- ordered Ga<sub>0.6</sub>Al<sub>0.4</sub>N [I-4m2], ε_[001] = +1.5%, uniaxial: PET-MAD-S 1.6 (machine-learned potential) volume per atom 11.1 Å3/atom
- HfVTi2O8 [Cmmm], +0.8% uniaxial strain along [100]: GGA-PBEsol net spin moment 0.08 μB/atom
- ordered CdSe<sub>0.5</sub>Te<sub>0.5</sub> [R3m]: PET-OMat-S+D3(BJ) (machine-learned potential) volume per atom 31.6 Å3/atom
- Be3ZnO4 [I-42m], +1.5% biaxial strain in the (001) plane: GGA-PBEsol softest optical mode frequency at q = 0 (negative if unstable) 246.2 cm-1, average high-frequency dielectric constant 3.492, directionally averaged long-wavelength refractive index 1.869, Δn (n<sub>e</sub> − n<sub>o</sub>) -0.008
- ordered Hf<sub>0.5</sub>Zr<sub>0.5</sub>MoN<sub>2</sub> [C2]: GGA-PBE electronic density of states near the Fermi level (within about 0.4 eV) 0.366 states/eV per atom
- zincblende tantalum(IV) carbide: r²SCAN electronic density of states near the Fermi level (within about 0.2 eV) 0.359 states/eV per atom, average v<sub>F</sub> 6.973 10⁵ m/s
- ordered MgSe<sub>0.25</sub>Te<sub>0.75</sub> [P3m1]: GGA-PBE softest optical mode frequency at q = 0 (negative if unstable) 31.50 cm-1, average high-frequency dielectric constant 5.335, directionally averaged long-wavelength refractive index 2.310
- Mg2 O3 Zn1 [P-3m1], ε_[0001] = -0.8%, uniaxial: r²SCAN electron effective mass m* 0.34 mₑ
- Mo1 N8 Nb7 [Pmmm]: MACE-MPA-0 (machine-learned potential) E<sub>form</sub> -0.82 eV atom⁻¹
- ordered Hf<sub>0.75</sub>Ti<sub>0.25</sub>S<sub>0.25</sub>Se<sub>1.75</sub>, nanosheet, isotropic in-plane strain of +4%: PET-MAD-S 1.6 (machine-learned potential) E<sub>strained</sub> − E<sub>unstrained</sub> 29.34 meV atom⁻¹, avg. in-plane σ<sub>2D</sub> (tension > 0) 2.685 N/m
- 4H-SiC [P63mc], -3% biaxial strain in the (0001) plane: GGA-PBE (remark: without LO-TO splitting) highest optical phonon frequency at Γ 927 cm-1 [measured: unstrained SiC (3C (zinc blende), F-43m): highest zone-centre phonon 797.5 cm⁻¹ (292 K, FTIR reflectance)]
- Li1 Ni1 [Pm-3m], lattice fixed to that of LiAu: r²SCAN (remark: doubtful) electronic density of states near the Fermi level (within about 0.2 eV) 0.761 states/eV per atom, average v<sub>F</sub> 3.997 10⁵ m/s, spin polarization P close to the Fermi level -67.00 %
- Ta3W3C2N [P3]: GGA-PBEsol electronic density of states near the Fermi level (within about 0.2 eV) 0.391 states/eV per atom
- CuNbO3 [R-3c]: MACE-MPA-0 (machine-learned potential) Voigt–Reuss–Hill shear modulus 58.55 GPa, polycrystalline Young's modulus (Hill) 159.5 GPa, C11 304.3 GPa, C12 173.6 GPa, C13 146.4 GPa, C33 226.8 GPa
- Ba1 Na2 S2 [P-3m1]: GGA-PBEsol elastic Debye temperature θ<sub>D</sub> 290.1 K
- ordered Sc<sub>0.75</sub>Al<sub>0.25</sub>N [Pm], +3% strain along the [100] axis, no transverse cell relaxation: CHGNet 0.3.0 (machine-learned potential) (remark: doubtful) E<sub>strained</sub> − E<sub>unstrained</sub> 7.781 meV atom⁻¹, σ (uniaxial, tension positive) 5.545 GPa
- Re1 S2 Se2 Sn1 [P3m1], +0.5% equibiaxial strain in (0001): rev-vdW-DF2 theoretical electronic band gap 0.00 eV
- MnFe2 [P-3m1]: PET-OMat-S (machine-learned potential) E<sub>form</sub> 0.07 eV atom⁻¹
- ordered In<sub>0.5</sub>Al<sub>0.5</sub>N [P3m1]: PET-OMAD-S (machine-learned potential) E<sub>form</sub> -0.65 eV atom⁻¹
- A-lanthanum(III) oxide: r²SCAN (remark: without LO-TO splitting) highest optical phonon frequency at Γ 441 cm-1 [measured: highest zone-centre phonon 408 cm⁻¹ (single crystal, Raman spectroscopy)]
- ordered InP<sub>0.75</sub>As<sub>0.25</sub> [P3m1]: r2SCAN+rVV10 directional harmonic mean hole mass ⟨1/m<sub>h</sub>*⟩⁻¹ 0.167 mₑ
- Al1 C2 Nb1 [P6<sub>3</sub>mc]: GGA-PBEsol (remark: doubtful: the gap is so narrow that the bands may be inverted) electron effective mass m* 0.36 mₑ
- elemental selenium [Pmma]: DFT-LDA electronic density of states near the Fermi level (within about 0.2 eV) 0.460 states/eV per atom
- Se1 Sn1 Te1 [P3m1], lattice fixed to that of PtSeTe: r2SCAN+rVV10 elastic Debye temperature θ<sub>D</sub> 152.5 K